Computed values

crystal, symmetry, system, functional, remark, result, measured
Mg2Ni2Si3, #12, +2% [100] uniaxial strain, DFT (LDA), -, density of states within about 0.2 eV of the Fermi energy 0.298 states/eV per atom, -
FeB (iron monoboride), #62, "AFM, alternating (010) planes", DFT-r2SCAN, -, density of states within about 0.2 eV of the Fermi energy 0.418 states/eV per atom; largest on-site spin moment 1.614 μB, "FeB (Pnma): ordered moment = 1.1 μB (for Fe, 4 K, magnetisation)"
MnGeS4, #12, -, DFT-r2SCAN, -, density of states within about 0.2 eV of the Fermi energy 0.115 states/eV per atom; spin polarisation in the vicinity of the Fermi level 11.04 %; largest on-site spin moment 3.065 μB, -
CdSn2S3, #139, -, DFT-PBEsol, -, density of states within about 0.2 eV of the Fermi energy 0.066 states/eV per atom, -
LaCuO3, #167, "+1% biaxial strain in (0001), no Poisson relaxation", DFT-PBEsol, -, density of states within about 0.2 eV of the Fermi energy 0.273 states/eV per atom; elastic strain energy 2.166 meV atom⁻¹; half-trace of the in-plane stress tensor (compression negative) 3.707 GPa, -
B20 chromium monogermanide, #198, -, DFT-PBEsol, -, density of states within about 0.2 eV of the Fermi energy 0.974 states/eV per atom; spin polarisation in the vicinity of the Fermi level 29.06 %; largest on-site spin moment 0.772 μB, -
Mn2Ga3, P-3m1, "-3.6% biaxial strain in the (0001) plane, other dimensions held", MS2, -, density of states within about 0.2 eV of the Fermi energy 0.599 states/eV per atom; spin polarisation in the vicinity of the Fermi level 29.27 %; largest on-site spin moment 1.706 μB, -
Hf2VGe2, P4/mbm, -, DFT-PBEsol, -, density of states within about 0.2 eV of the Fermi energy 0.527 states/eV per atom; isotropic shear modulus μ (Hill approximation) 99.39 GPa; Young's modulus (Voigt–Reuss–Hill average) 246.6 GPa; single-crystal elastic constant C11 268.2 GPa; single-crystal elastic constant C12 110.4 GPa; single-crystal elastic constant C13 105.3 GPa, -
NiAgPd3Al, #187, -, DFT-PBEsol, doubtful, density of states within about 0.2 eV of the Fermi energy 0.479 states/eV per atom, -
orthorhombic TiPd martensite, -, -1% [001] uniaxial strain, DFT-PBEsol, -, density of states within about 0.2 eV of the Fermi energy 1.206 states/eV per atom; avg. Fermi velocity v_F 2.952 10⁵ m/s; elastic strain energy 0.988 meV atom⁻¹; uniaxial normal stress (compression negative) -1.842 GPa, -
V2SiP2S2, #187, -, DFT (LDA), -, density of states within about 0.2 eV of the Fermi energy 0.445 states/eV per atom, -
LiIrSn2, #63, -, DFT-r2SCAN, -, density of states within about 0.2 eV of the Fermi energy 0.347 states/eV per atom, -
TaNi3, Pmmn, +2% uniaxial strain along [100], DFT-HSE06, -, density of states within about 0.2 eV of the Fermi energy 0.343 states/eV per atom, -
Pd2NiSi4, C2/m, +0.8% uniaxial strain along [100], DFT-PBEsol, doubtful: it relaxed to a cell whose proportions differ from the given one's by over 8%, density of states within about 0.2 eV of the Fermi energy 0.334 states/eV per atom; elastic strain energy 0.245 meV atom⁻¹; uniaxial normal stress (compression negative) 0.605 GPa, -
theta-Al2Cu, -, -2.25% [100] uniaxial strain, DFT-PBEsol, -, density of states within about 0.2 eV of the Fermi energy 0.342 states/eV per atom; elastic strain energy 3.425 meV atom⁻¹; uniaxial normal stress (compression negative) -3.066 GPa, -
Fe4Pt3Mn, #12, -, DFT-HSE06, -, density of states within about 0.2 eV of the Fermi energy 0.427 states/eV per atom; spin polarisation in the vicinity of the Fermi level -52.13 %; largest on-site spin moment 3.918 μB, -